Zn<sub>16</sub>Zr<sub>15</sub>TiN<sub>32</sub> [Pm]; r²SCAN; net magnetic moment μ: 0.0 Bohr magnetons per atom
NaCaDyZn3O6 [P212121]; r²SCAN; bulk modulus K: 115 GPa
MgHf<sub>2</sub>N<sub>3</sub> [Immm]; r²SCAN; mean atomic volume: 11 A^3/atom
BaMgO<sub>2</sub>(02-21) surface [P3<sub>1</sub>21]; r²SCAN; surface energy γ: 1.1 J/m²
ErOCl [R-3m]; HSE06 (remark: 4f levels left out); calculated band-gap energy: 5.9 eV
GdBiFe<sub>2</sub>O<sub>6</sub> [Pmn2<sub>1</sub>]; HSEsol; calculated min. direct gap: 3.18 eV; calculated E<sub>g</sub> (with SOC): 2.97 eV; ρ: 8.35 g/cm^3; energy above the convex hull of competing phases: 24 meV per atom [observed: GdBiFe2O6 (alloy, Pnma): band gap 1.8 eV (UV-vis absorption)]
Y<sub>2</sub>Hg<sub>9</sub>Ge<sub>4</sub>F<sub>24</sub>(0001) surface [P-3]; r2SCAN+D4 (remark: perhaps lowered by a distortion); surface energy γ: 0.2 J/m²
CdBe<sub>3</sub>Se<sub>4</sub> [Pmn2<sub>1</sub>], carriers: holes; full matrix elements in PBEsol, on HSE06's bands; μ<sub>p</sub> (full-matrix-element calculation): 120 cm² V⁻¹ s⁻¹
tungsten(IV) oxide (WO<sub>2</sub>) [Pbcn]; HSE06; formation energy: -1.8 eV/atom [observed: WO2 (monoclinic, P21/c): formation enthalpy -589.5 kJ/mol (298 K)]
KTlBaZn<sub>2</sub>Si<sub>2</sub>Te<sub>8</sub>(100) surface [P222]; r²SCAN; surface energy γ: 0.2 J/m²
Ca5V3O13 [P63/m]; HSE06; calculated min. direct gap: 3.45 eV
Pt<sub>3</sub>Pb<sub>2</sub>Sb [Cmcm]; r²SCAN; mean atomic volume: 22 A^3/atom
K<sub>2</sub>ThCl<sub>6</sub> [Pbcn]; r2SCAN+rVV10; formation energy: -2.5 eV/atom
MgVN<sub>2</sub> [R-3m]; PBEsol; modulus of rigidity: 168 GPa; Young's modulus (Y): 403 GPa
Bi<sub>5</sub>Pt<sub>6</sub>O<sub>16</sub> [P1]; a learned potential, on a structure that the potential relaxed and DFT didn't; volume after relaxation with a machine-learning interatomic potential instead of DFT: 13.04 A^3/atom; energy of formation ΔE<sub>f</sub> from a machine-learned interatomic potential at the geometry optimized with that potential rather than DFT: -0.786 eV/atom; MLIP energy above competing phases (MLIP-relaxed structure, no DFT relaxation): 95 meV per atom
Mn<sub>2</sub>BPN<sub>4</sub> [I-4]; r²SCAN; highest magnetic moment on any atom: 3.78 μ_B; magnetization: 0.00 T; energy of the lowest non-ferromagnetic order relative to the ferromagnetic state: -394 meV per magnetic atom
ScZr<sub>2</sub> [Cmcm]; r²SCAN; mean atomic volume: 24 A^3/atom
BaHfSe<sub>3</sub>(10-10) surface [P6<sub>3</sub>/mmc]; r2SCAN+U; surface energy γ: 0.4 J/m²
MgTe [R-3m]; HSE06; calculated band-gap energy: 1.7 eV [observed: MgTe (F-43m): band gap 3.6 eV]
magnesium silicon nitride (MgSiN<sub>2</sub>) [Pmc2<sub>1</sub>]; r²SCAN; net magnetic moment μ: 0.0 Bohr magnetons per atom
MgO [Fm-3m], temperature: 300; Boltzmann equation in PET-OMat, on a structure that the potential relaxed and DFT didn't; off-diagonal fraction κ<sub>OD</sub>/κ<sub>L</sub> at 300 K (phonon Boltzmann transport, MLFF): 1.00 %; MLIP-BTE ratio of four-phonon to total scattering for heat-conducting modes at T = 300 K: 12.0 %; phonon mean free path at which the normalized cumulative κ<sub>L</sub> reaches 0.5 (BTE with an MLFF, T = 300 K): 34.3 nm; aa component of the lattice thermal conductivity tensor at 300 K (phonon Boltzmann equation, ML interatomic potential): 44.90 W/(m K); lattice thermal conductivity κ<sub>b</sub> at 300 K from BTE calculations with an ML potential: 44.90 W/(m K); κ<sub>ph</sub> ∥ c (300 K, BTE, ML potential): 44.90 W/(m K) [observed: thermal conductivity 42 W/(m K) (298 K), thermal conductivity 36 W/(m K) (approximate value)]
Tl2Ti2O7 [Pnma]; r²SCAN; ρ: 7.83 g/cm^3; energy above the convex hull of competing phases: 59 meV per atom; atomisation energy per atom: 5.16 eV/atom
CuGaTe2 [P-4m2], temperature: 300; Boltzmann equation in PET-MAD, on a structure that the potential relaxed and DFT didn't; direction-averaged lattice thermal conductivity at 300 K from the phonon BTE with a machine-learning interatomic potential: 14.90 W/(m K); largest principal value of the lattice thermal conductivity tensor at 300 K (machine learning interatomic potential, phonon BTE): 15.57 W/(m K); lowest principal lattice thermal conductivity (LTC) at 300 K from a phonon BTE calculation with a machine learning potential (MLP): 13.57 W/(m K); highest-to-lowest directional ratio of lattice thermal conductivity κ<sub>l</sub> at 300 K obtained by solving the BTE with a machine learning potential (MLP): 1.15; MLIP-BTE average κ<sub>lat</sub> at 300 K with no isotope scattering: 15.31 W/(m K); MLIP-predicted mean relative line width of the phonon modes at 300 K from the Peierls-Boltzmann equation: 0.97 % [observed: CuGaTe2 (I-42d): thermal conductivity 6.7 W/(m K) (300 K, less the electrons' part, lattice part)]
RbKZrTe<sub>3</sub> [C2/m]; r2SCAN+rVV10 with independent particles and HSE06's gap; polarization-dependent absorption edge shift: 0.06 eV; ε<sub>∞</sub> (IPA): 7.23; maximum theoretical power conversion efficiency (PCE) of a solar absorber layer 500 nm thick: 19.7 %; α(589 nm): 14.51 per μm
tungsten disulphide (WS<sub>2</sub>) [P-62c]; HSE06+D3; mean atomic volume: 17 A^3/atom [observed: WS2 (R3m): volume 17.74 Å³/atom (diffraction)]
Mg4Zr13O30 [P1], (-212) surface; r²SCAN; surface energy γ: 1.0 J/m²
ZnIr<sub>2</sub>Se<sub>4</sub> [Fd-3m], temperature: 600, bands: hse06, carriers: electrons, doping: 19; strained cells' levels (r2SCAN, without spin-orbit coupling); conduction-band deformation potential: 3.5 eV
hafnium monosilicide (HfSi) [Cmcm]; r²SCAN; modulus of rigidity: 102 GPa; Young's modulus (Y): 254 GPa
HgGa<sub>2</sub>Ge<sub>2</sub>Si<sub>4</sub>Se<sub>2</sub> [P-3m1]; HSE06; minimum vertical separation between the two lowest conduction bands near the CBM (HSE06, up to 5 eV): 0.15 eV; limited electron density-of-states effective mass (HSE06): 0.15 m₀
NbV<sub>3</sub>O<sub>4</sub>(AsO<sub>4</sub>)<sub>4</sub> [P4], temperature: 300; r2SCAN+rVV10; c-axis lattice thermal conductivity at 300 K from the Boltzmann transport equation with r2SCAN: 3.24 W/(m K)
ScHf2ZrC3N [R3m]; r²SCAN; mean atomic volume: 12 A^3/atom
Ta<sub>4</sub>ZnGaC [F-43m]; r2SCAN, intrinsic part, bands filled at 300 K; spin Hall conductivity (r2SCAN): -760 ħ/e S/cm; r2SCAN spin Hall conductivity with spin polarization parallel to the spin current: 0 ħ/e S/cm